VCoSi in F-43m by r²SCAN => E_form -0.54 eV atom⁻¹
WTiN in C2/m, monoclinic by SevenNet-0 (machine-learned potential) (remark: doubtful: the cell is unstable against strain in DFT) => bulk modulus 285 GPa
Fr2Tl3InCl6 in Amm2, orthorhombic by r²SCAN+rVV10 => computed band gap 2.81 eV
AuGeSb in P3m1, trigonal, at the lattice parameters of AuGeAs by HSE => lowest optical phonon frequency at Γ (imaginary shown as negative) 133.8 cm⁻¹
FePb in Cmmm, orthorhombic by r²SCAN => cell volume per atom 20.6 A^3/atom
Zr2Si3C4Ge in R3m, rhombohedral, pressurized to 6 GPa by GGA-PBEsol => computed band gap 0.00 eV
Zn8Te7S in P3m1 by HSE => computed band gap 1.92 eV
Ca2AuCu in Amm2 by PET-MAD-S 1.6 (machine-learned potential) => cell volume per atom 24.4 A^3/atom
chalcopyrite ZnGeAs2, uniaxially strained by -3% along [100] by HSE (remark: without LO-TO splitting) => highest phonon wavenumber at q = 0 (without LO–TO splitting) 281 cm⁻¹ [experiment: unstrained ZnGeAs2 (I-42d): highest zone-centre phonon 276 cm⁻¹ (room-temperature micro-Raman)]
TiAu2Al in Fm-3m, cubic by PET-OMAD-S (machine-learned potential) => cell volume per atom 16.2 A^3/atom
Zr2Pt2Se7Te in P3m1, trigonal, uniaxially strained by +1% along [1-100] by TM => computed band gap 0.00 eV
Li2MgI4 in C2/m, monoclinic by HSE => lowest optical phonon frequency at Γ (imaginary shown as negative) 30.11 cm⁻¹
Ti2Mo2Ru in I4/mmm, tetragonal by PET-OMat-S (machine-learned potential) => c44 75.07 GPa, VRH Poisson's ratio 0.307, polycrystalline longitudinal sound velocity 6.178 km/s, transverse acoustic velocity v_T in polycrystalline form 3.261 km/s, Θ_D (elastic) 436.9 K
Fr2MoAgBr6 in Fm-3m by r²SCANh => computed band gap 2.07 eV
BeOsSn in I4mm by GGA-PBEsol => G_VRH 117.6 GPa, Young's modulus (Voigt–Reuss–Hill average) 287.9 GPa, c11 341.2 GPa, c12 114.1 GPa, c13 94.74 GPa, c33 285.7 GPa
ZrNiSi2 in P4/nmm by r²SCAN => density ρ 5.632 g cm⁻³, avg. NN distance r_NN 2.488 Å, unit cell dimension a 3.681 Å, c lattice constant 8.969 Å, average Zr-site bond length (12 nearest neighbors) 2.864 Å